Calculated properties

Experimentally, Ga3AlN4 (alloy, P63mc) has a band gap of 3.95 eV (film, 106 nm, 300 K, spectroscopic ellipsometry).
Q: What does M11-L give for Ga3AlN4 (R3m)?
A: The computed smallest direct gap is 2.628 eV.

Experiment gives unstrained SnO2 (P42/mnm) a density of 6.99 g/cm³.
Q: What does DFT-HSE06 give for orthorhombic SnO2 (stannic oxide) (Pbca) (+1% biaxial strain in the (001) plane)?
A: The cell parameter a is 5.122 Å, the b lattice parameter is 10.09 Å, the lattice constant c is 5.098 Å, the D_calc is 7.603 g/cm³, the average nearest-neighbor distance ⟨dNN⟩ is 2.065 Å and the minimum first-shell coordination distance d_min of O is 2.050 Å.

Task: estimate the DFT-r2SCAN result for monoclinic K2NaInI4 (P2/m) (+1.5% uniaxial strain along [010], other dimensions held).
Answer: static dielectric constant 9.6

Q: What does DFT-PBEsol give for HfRuRhGa (F-43m)?
A: The electronic density of states near the Fermi level (within about 0.2 eV) is 0.093 states/eV per atom.